1. monoclinic Mo$_{2}$SbAs$_{3}$O$_{12}$ (No. 6), temperature: 900, bands: hse06, carriers: electrons, doping: 19: r²SCAN's bands fitted to HSE06's (without spin-orbit coupling) HSE06 bandgap used in the calculation 3.11 eV
2. Au3GeP7 (P21/m): r2SCAN formation enthalpy -0.10 eV/atom
3. hexagonal LiAcBi (No. 187): r²SCAN+rVV10 theoretical E$_{gap}$ 0.00 eV
4. trigonal Hf$_{2}$(CN$_{2}$)N$_{2}$ (No. 164): HSE06 theoretical direct gap E$_{g}$^dir 3.90 eV
5. ScNi4P2 (P42/mnm): r2SCAN theoretical E$_{gap}$ 0.00 eV
6. tetragonal NaInTe$_{2}$(310) (No. 140): r2SCAN γ$_{surf}$ 0.26 J/m2
7. orthorhombic SrZr$_{2}$O$_{5}$ (No. 62): r²SCANh formation enthalpy -3.58 eV/atom
8. tetragonal Zr$_{2}$Si (No. 140): phonons alone in PBEsol, at 300 K electron MFP at 300 K 9.5 nm
9. Aurivillius-phase BaBi$_{2}$Ta$_{2}$O$_{9}$ (No. 139): HSEsol mean atomic volume 13.3 A^3/atom [experiment: volume 14.09 Å³/atom (diffraction)]
10. monoclinic InZr$_{2}$Te$_{4}$ (No. 12): r2SCAN smallest principal plasma frequency ħω_p 1.30 eV, intermediate principal plasma energy normalized to the largest 0.89, flat-surface solar absorptance 64 %, luminous transmittance in daylight (200 nm film) 1 %, plasmonic quality factor −ε$_{1}$/ε$_{2}$ at 555 nm 0.00, optical reflectivity at a wavelength of 555 nm 26 %
11. monoclinic CaBi$_{2}$ (No. 12): r²SCAN+rVV10 mean atomic volume 31.9 A^3/atom [experiment: CaBi2 (Cmcm): volume 30.82 Å³/atom (diffraction)]
12. tetragonal FeCo$_{3}$Al$_{2}$(110) (No. 123): r²SCAN+rVV10 work function 4.98 eV
13. monoclinic BiFeO (No. 13): r²SCAN+rVV10 formation enthalpy -0.74 eV/atom
14. monoclinic MgFe$_{2}$Mo$_{2}$O$_{8}$Cl$_{2}$ (No. 12): r²SCAN+U formation enthalpy -1.93 eV/atom
15. tetragonal BaTe$_{2}$ (No. 140): Boltzmann equation in r²SCAN relative coherence contribution to the lattice thermal conductivity at 300 K (r2SCAN) 7.00 %, ratio of maximum to minimum directional lattice thermal conductivity at 300 K from the Boltzmann transport equation with the r2SCAN functional 1.02, lattice thermal conductivity along the least conductive direction at 300 K (BTE, r2SCAN) 1.39 W/mK, mean phonon Γ/ω (r2SCAN, 300 K) 2.7 %, isotropic average of the lattice thermal conductivity tensor at 300 K (Boltzmann transport, r2SCAN meta-GGA) 1.41 W/mK
16. monoclinic Sr$_{3}$CaTi$_{4}$O$_{12}$ (No. 5): HSE06 mean atomic volume 11.7 A^3/atom
17. M'-DyTaO$_{4}$: HSE06 (remark: 4f levels left out) theoretical E$_{gap}$ 5.74 eV
18. TlSb3S5 (P21/c): r²SCAN+rVV10 bulk modulus K 24 GPa
19. tetragonal AgCuInGaTe$_{4}$ (No. 82): AMSET without the carriers' screening of phonons (r²SCAN's bands fitted to HSE06's, with spin-orbit coupling) AMSET carrier mobility at a p-type doping level of 10¹⁹ cm⁻³ and T = 600 K 59 cm² V⁻¹ s⁻¹
20. Ti4N (C2/m): r2SCAN square root of the Fermi-surface average of v_F² 2.81 10⁵ m/s, a-axis plasma frequency 2.17 eV, ω$_{p}$ (E ∥ b) 3.04 eV, plasma energy along the c direction 2.23 eV
21. tetragonal Sn$_{4}$S$_{5}$ (No. 87): HSE06 theoretical E$_{gap}$ 0.00 eV
22. orthorhombic Ti$_{3}$B$_{4}$ (No. 71): r2SCAN room-temperature resistivity 13.0 μΩ-cm
23. monoclinic CaCuGe$_{2}$O$_{6}$ (No. 15): r²SCAN+U, with HSE06's ε∞ low-frequency dielectric constant 10.0
24. tetragonal Ti$_{2}$Mo (No. 139): r2SCAN mean atomic volume 16.5 A^3/atom